DFT results

* ZrVO₄ (No. 7): r2SCAN+rVV10 average volume per atom 10.6 A^3/atom
* ideal beta-cristobalite gallium(III) phosphate: r2SCAN+D3(BJ) ε_s 3.9 [lab value: GaPO4 (low-temperature form, point group 32, P3121): static permittivity = 5.8 (single crystal, along a, 298 K, clamped)]
* ordered Al₀.₇₅Ga₀.₂₅P₀.₂₅Sb₀.₇₅ (No. 38): r2SCAN frequency of the highest optical mode at Γ in the computed cell 376.9 cm-1
* Ga₂AlAs₃ (No. 156), keeping the Ga₂AlP₃ lattice: LDA calculated minimum direct band gap 1.500 eV
* BaAl₂Se₄ (No. 97): PET-OMat-S+D3(BJ) (machine-learned potential) (remark: without LO-TO splitting) top zone-centre optical mode 421 cm-1
* Nb₃Ru (No. 225), at 5 GPa: CHGNet 0.3.0 (machine-learned potential) average volume per atom 16.6 A^3/atom
* wolframite-type scandium orthotantalate: r2SCAN bulk modulus B 191 GPa
* Y₄GePTe₂ (No. 10): r2SCAN average distance between Y and its 6 nearest neighbours 3.000 angstrom
* RuAl (ruthenium monoaluminide) (No. 6): r2SCAN DOS within ~0.2 eV of E_F 0.616 states/eV per atom
* Hg2SSe (Pmc21): PET-OMat-S+D3(BJ) (machine-learned potential) Hill-averaged shear modulus G_H 13.50 GPa, Hill-averaged Young's modulus 37.19 GPa, Poisson's ratio (Voigt–Reuss–Hill average) 0.377, speed of sound (longitudinal, polycrystalline) 2.990 km/s, isotropic aggregate V_S 1.327 km/s, θ_D from the mean sound velocity 147.3 K
* beta-tungsten monoboride, [001] axis strained uniaxially by +0.5%: TM average volume per atom 10.3 A^3/atom [lab value: unstrained WB (I41/amd): volume = 10.27 Å³/atom (diffraction)]
* MgSn₂S₂Se (No. 71), keeping the MgPb₂S₂Se lattice: r2SCAN calculated minimum direct band gap 1.072 eV